Simulation summary

Zr3SSe5 [P3m1]
functional: GFN1-xTB (tight binding)
remark: doubtful: it relaxed to a cell whose proportions differ from the given one's by over 8%
calculated band gap: 0.06 eV

hexagonal Sc₃In
functional: r2SCAN-L
calculated band gap: 0.00 eV

rutile GeO2 [P42/mnm], +1.6% uniaxial strain along [001], other dimensions held
functional: GW (G0W0 from r2SCAN)
calculated band gap: 3.83 eV
expt.: unstrained GeO2 (rutile, P42/mnm): band gap = 4.68 eV

MgTiNi2 [Fm-3m], on the lattice of MgZrNi2
functional: HSE06 hybrid DFT
calculated band gap: 0.00 eV

CuCrO2 [Cmcm], -1.5% uniaxial strain along [100]
functional: B3PW91
remark: doubtful: the step to a band edge, which was taken from another method's bands, may not hold here
calculated band gap: 3.43 eV
expt.: unstrained CuCrO2 (R-3m): band gap = 3.2 eV

SrAu2ZnGa [I-4m2]
functional: r2SCAN+D3(BJ)
calculated band gap: 0.00 eV

tetragonal GaAl₂N₃ [P4/nmm]
functional: DD-r2SCANH
calculated band gap: 4.30 eV
expt.: GaAl2N3 (alloy, P63mc): band gap = 4.87 eV (film, optical transmittance and reflectance)

hexagonal TiNiAs [P6₃/mmc]
functional: AM05
calculated band gap: 0.00 eV

tetragonal LaNbS₄ [I4₁/a]
functional: evGW@r2SCAN
calculated band gap: 2.89 eV

rhombohedral GeBi₂Se₄ [R3̄m], under 0.5 GPa pressure
functional: LDA (VWN)
calculated band gap: 0.31 eV

monoclinic ScGe₂GaSeS₄ [Cm], lattice fixed to that of ScGe₂SbSeS₄
functional: evGW0@r2SCAN
calculated band gap: 0.86 eV

monoclinic MgSbSe₂I [C2/m], under uniaxial strain of -1.6% in the [100] direction
functional: HSE06 hybrid DFT
calculated band gap: 1.88 eV

triclinic ordered GaSe₀.₇₅S₁.₂₅ [P1], ε_biax = +2.4% in the (001) plane, all other strains zero
functional: optB86b-vdW
calculated band gap: 0.81 eV

rhombohedral ordered In₀.₄Al₀.₆P [R3m]
functional: GW (G0W0 from r2SCAN)
calculated band gap: 2.05 eV

SnPS3 [R-3], -3% uniaxial strain along [11-20], other dimensions held
functional: r2SCAN+rVV10
calculated band gap: 1.57 eV

cubic Sr₂AlNbO₆ [Fm3̄m], biaxially strained by +1% in the (110) plane
functional: HSE06 hybrid DFT
calculated band gap: 4.42 eV

cubic Nb₂CrFe [Fm3̄m]
functional: HSE06 hybrid DFT
calculated band gap: 0.00 eV

hexagonal ScMoC₂ [P6₃/mmc]
functional: HSE12+SOC
calculated band gap: 0.00 eV

orthorhombic Rb₂TeS₂ [Cmc2₁], biaxially strained by +3% in the (001) plane
functional: HSE06 hybrid DFT
calculated band gap: 1.95 eV

Zr4RuCu [Cmmm], +1% biaxial strain in the (100) plane, other dimensions held
functional: HISS
calculated band gap: 0.00 eV

Pb3Ge2Se2Te3 [Imm2]
functional: TPSSh
calculated band gap: 0.83 eV

marcasite-type FeSe₂, under 2 GPa pressure
functional: TM
calculated band gap: 0.63 eV
expt.: FeSe2 (orthorhombic, Pnnm) at ambient pressure: band gap = 1.0 eV

SnHgS2 [P3m1]
functional: r2SCAN meta-GGA
remark: doubtful: it relaxed to a cell whose proportions differ from the given one's by over 8%
calculated band gap: 0.36 eV

HfNbMoN3 [P312]
functional: DFT-LDA
calculated band gap: 0.00 eV

trigonal AgAlS₂ [P3m1], biaxially strained by -2.4% in the (112̄0) plane
functional: HSE12
calculated band gap: 3.00 eV
expt.: unstrained AgAlS2 (I-42d): band gap = 3.13 eV (single crystal, room-temperature gap)

trigonal SrCd₂O₃ [P3̄m1]
functional: r2SCAN meta-GGA
calculated band gap: 1.38 eV

Al3N2P [I-4m2], on the lattice of Ga3N2P
functional: HISS
calculated band gap: 1.25 eV

cubic MgYPt₄ [F4̄3m], lattice fixed to that of MgYNi₄
functional: HSE06 hybrid DFT
calculated band gap: 0.00 eV

Ca2ThS4 [Cmmm], -4.5% uniaxial strain along [001]
functional: PBE0+SOC
calculated band gap: 3.85 eV

rhombohedral ordered Hg₀.₈Cd₀.₂S [R3m]
functional: HSE06 hybrid DFT
calculated band gap: 0.62 eV

Sc2InAlN4 [C2/m], -0.8% uniaxial strain along [100]
functional: DFT (PBEsol)
calculated band gap: 1.53 eV

monoclinic Cu₂ZrSeS₂ [Cm]
functional: HSE06 hybrid DFT
calculated band gap: 1.37 eV